Computed values

r2SCAN+D3(BJ) gives O-site Br in IrO6Sr4 [R-3c, no. 167] (1 of 24 replaced) a theoretical widest gap near the Fermi level of 1.787 eV and a theoretical gap between filled and empty levels of 0.158 eV.
r2SCAN+rVV10 gives Ga2In2SSe3 [P3m1, no. 156] a theoretical widest gap near the Fermi level of 1.069 eV and a theoretical gap between filled and empty levels of 1.069 eV.
HSE06 predicts that a neutral Ti-site vacancy in Ba3O9Ti2Zr [P-3m1, no. 164] (periodic cell with 30 atoms) has a theoretical widest gap near the Fermi level of 0.943 eV, a theoretical gap between filled and empty levels of 0.536 eV, a net spin moment of the cell of 4 μB and a largest spin moment on one atom of 0.612 μB.
B3LYP predicts that Ba-site Sr in BaP3 [P2_1/c, no. 14] (1 of 8 replaced) has a theoretical widest gap near the Fermi level of 2.482 eV and a theoretical gap between filled and empty levels of 2.482 eV.
PBEsol predicts that Bi substituting for Mg in RbKMgCl4 [I4mm] (1 in 5) has a theoretical widest gap near the Fermi level of 2.501 eV and a theoretical gap between filled and empty levels of 0.738 eV.
r2SCAN gives neutral interstitial Ar in Ag3F7Ti [R3m, no. 160] (periodic cell with 33 atoms) a theoretical widest gap near the Fermi level of 1.940 eV and a theoretical gap between filled and empty levels of 1.940 eV.
M06-2X gives a neutral H vacancy (site 1 of 2) in RbH4VO2F4 [C2/c] (24-atom cell) (remark: doubtful) a theoretical widest gap near the Fermi level of 7.102 eV.
r2SCAN+rVV10 gives As substituting for Te (site 1 of 2) in Al2Te2BrI [Cm] (1 in 12) a theoretical widest gap near the Fermi level of 2.142 eV and a theoretical gap between filled and empty levels of 0.000 eV.
HSE06 gives O-site H (next to 4 La) in pyrochlore-type La2O7Zr2 (1 of 28 replaced) a theoretical widest gap near the Fermi level of 3.504 eV, a theoretical gap between filled and empty levels of 1.454 eV, a net spin moment of the cell of 1 μB and a largest spin moment on one atom of 0.063 μB.
HSE06 gives Lu4O9Sr3 [R3, no. 146] a theoretical widest gap near the Fermi level of 5.069 eV and a theoretical gap between filled and empty levels of 5.069 eV.
CAM-B3LYP+SOC predicts that ordered AlAs0.6Sb0.4 [R3m, no. 160] has a theoretical widest gap near the Fermi level of 3.596 eV and a theoretical gap between filled and empty levels of 3.596 eV.
DD-r2SCANH gives a neutral Be-site vacancy in ordered BeCl1.5I0.5 [Cm, no. 8] (periodic cell with 36 atoms) (remark: doubtful) a theoretical widest gap near the Fermi level of 4.706 eV.
HSE06 predicts that Mg-site Mo in ilmenite-type GeMgO3 [R-3, no. 148] (1 of 8 replaced) has a theoretical widest gap near the Fermi level of 3.957 eV, a theoretical gap between filled and empty levels of 0.198 eV, a net spin moment of the cell of 2 μB and a largest spin moment on one atom of 1.673 μB. Measurements on undoped GeMgO3 (Pbca) find an optical gap of 5.68 eV (polycrystal, 295 K, diffuse reflectance).
DD-RSH-CAM predicts that O-site S (6-fold site) in O8Sr6Zr [Fm-3m, no. 225] (12.5% S-doped) has a theoretical widest gap near the Fermi level of 6.186 eV and a theoretical gap between filled and empty levels of 6.186 eV.
HSE06 predicts that Cd7HgSe7Te [Cm, no. 8] has a theoretical widest gap near the Fermi level of 1.013 eV and a theoretical gap between filled and empty levels of 1.013 eV.
PBE0+SOC gives a neutral Zn antisite on the Te site (next to 2 Cd and 2 Mg) in CdMg2Te4Zn [Pmm2, no. 25] (periodic cell with 32 atoms) a theoretical widest gap near the Fermi level of 2.016 eV and a theoretical gap between filled and empty levels of 2.016 eV.